| formula | symmetry | case | expt. | functional | remark | strong-absorption onset (α = 10 μm⁻¹) [eV] | power reflection coefficient at 589 nm [%] | optical constant n at 589 nm | extinction coefficient k at 589 nm | optical constant n at 193 nm | extinction coefficient k at 193 nm |
|---|---|---|---|---|---|---|---|---|---|---|---|
| kesterite-type CZGS | - | under uniaxial strain of -3% in the [110] direction | unstrained Cu2ZnGeS4 (I-4): refractive index 2.65 (at 886 nm, variable-angle spectroscopic ellipsometry) | r²SCAN | - | 1.841 | 29.57 | 3.093 | 0.902 | 2.759 | 1.458 |
| BaNiCl6 | R-3m | at 2 GPa | - | r²SCAN | - | 0.935 | 22.53 | 1.592 | 1.225 | 1.933 | 0.041 |
| tetragonal Hg$_{2}$GeTe$_{4}$ | I$\bar{4}$2m | - | - | MS0 | - | 1.460 | 35.27 | 3.401 | 1.284 | 1.544 | 1.803 |
| Ta2VO6 | P42/mnm | +3% biaxial strain in the (001) plane, other dimensions held | - | r²SCAN | not the ground state | 1.456 | 17.37 | 2.096 | 0.749 | 2.167 | 1.339 |
| cubic Li$_{3}$N | Pm$\bar{3}$m | - | Li3N (P6/mmm): refractive index 2.12 (at 589 nm, only one index listed) | WC | - | 2.335 | 24.17 | 2.880 | 0.372 | 0.583 | 0.947 |
| lithium niobate-type ZnGeO$_{3}$ | - | - | - | PBE0 | - | 5.561 | 9.844 | 1.914 | 0.000 | 2.166 | 0.264 |
| rhombohedral Zn$_{2}$AlBiO$_{6}$ | R3 | - | - | HSE06 | - | 3.095 | 17.31 | 2.425 | 0.005 | 2.101 | 0.356 |
| cubic GeHfO$_{3}$ | Pm$\bar{3}$m | - | - | PBEsol | - | 2.502 | 29.64 | 3.363 | 0.285 | 1.290 | 1.484 |
| orthorhombic AgH$_{2}$OCl | Pmma | - | - | r²SCAN | - | 4.393 | 9.232 | 1.873 | 0.002 | 1.971 | 0.562 |
| SnCd2HgS4 | I-42m | - | - | r²SCAN | - | 1.686 | 16.46 | 1.972 | 0.781 | 1.920 | 1.720 |
| trigonal Sc$_{2}$CdGeO$_{5}$ | P3m1 | cell parameters taken from Sc$_{2}$ZnGeO$_{5}$ | - | rev-vdW-DF2 | - | 2.260 | 27.19 | 3.175 | 0.107 | 2.315 | 1.813 |
| AuAlTiSe4 | I-4 | - | - | LDA | - | 1.279 | 36.99 | 3.291 | 1.574 | 1.874 | 1.557 |